{"formula": "Y₂SiGeO₇", "sg": "Cm, No. 8", "case": "uniaxially strained by -1% along [010]", "xc": "MACE-MPA-0 (machine-learned potential)", "volume [Å³/atom]": 13.9}
{"formula": "half-Heusler YNiBi", "xc": "PBEsol", "bulk modulus [GPa]": 91}
{"formula": "InGa₂AlSe₆", "sg": "R3, No. 146", "case": "biaxially strained by +2.4% in the (0001) plane", "xc": "PBEsol", "lattice constant a [Å]": 6.730, "lattice constant c [Å]": 17.36, "density [g/cm³]": 5.524, "mean distance to the nearest neighbour [Å]": 2.585, "shortest distance from Se to its first shell of neighbours [Å]": 2.562, "longest distance from Se to its first shell of neighbours [Å]": 2.820}
{"formula": "Ca₂Ir₂O₅", "sg": "Pbam, No. 55", "case": "lattice parameters set to Ca₂Co₂O₅ values", "xc": "LDA", "density of states within about 0.4 eV of the Fermi level [states/eV per atom]": 0.438}
{"formula": "KNbO₃ (potassium niobate)", "sg": "Pm-3m, No. 221", "case": "biaxially strained by +1% in the (001) plane", "xc": "PBE", "energy relative to the unstrained cell [meV/atom]": 3.079, "mean in-plane stress, positive in tension [GPa]": 4.012}
{"formula": "Ba₄VMo₂O₁₂", "sg": "C2/m, No. 12", "xc": "PBE+U", "net magnetic moment [μB/atom]": 0.05}
{"formula": "Pd₂GeSi", "sg": "P2₁/m, No. 11", "case": "biaxially strained by +1.5% in the (010) plane", "xc": "PBEsol", "density of states within about 0.2 eV of the Fermi level [states/eV per atom]": 0.274, "energy relative to the unstrained cell [meV/atom]": 1.528, "mean in-plane stress, positive in tension [GPa]": 1.092}
{"formula": "SrCd₂P₂", "sg": "P-3m1, No. 164", "expt.": "a = 4.338 Å (powder, Guinier X-ray diffraction)", "xc": "PBEsol", "lattice constant a [Å]": 4.315, "lattice constant c [Å]": 7.189, "density [g/cm³]": 5.364, "mean distance to the nearest neighbour [Å]": 2.712}